Simulation summary

## zircon-type HfSiO4
r2SCAN+D3(BJ) results
E_f: -3.49 eV atom⁻¹
experiment: formation enthalpy -2050 kJ/mol (powder, 298 K, drop solution calorimetry)

## Al3Y2GaN6 [P-6m2, no. 187]
GAM results
remark: doubtful: it includes the strain energy of another functional's geometry
E_f: -0.25 eV atom⁻¹

## Ag4BC [P4/mmm, no. 123]
OFR2 results
E_f: 1.04 eV atom⁻¹

## SiAsN [P213, no. 198]
GGA-PBEsol results
E_f: 0.03 eV atom⁻¹